r²SCAN gives KNO3 in R3m (+0.5% biaxial strain in the (10-10) plane) a hole mass (harmonic mean over directions) of 3.499 m_e, an energy relative to the unstrained cell of -0.076 meV/atom and a mean in-plane stress, positive in tension of 0.146 GPa. DFT-LDA predicts that Cu2Zr2GeSiAs2 in P-4m2, #115 has a density of states within about 0.2 eV of the Fermi level of 0.177 states/eV per atom. Experimentally, AgPt3 (Pm-3m) has a volume of 14.83 Å³/atom (diffraction). GGA-PBEsol predicts that AgPt3 in Cmmm, #65 has a volume of 15 Å³ per atom. GGA-PBEsol predicts that GePb3C3Sn in Amm2 has a lowest optical phonon at the zone centre (negative if imaginary) of 28.10 cm⁻¹.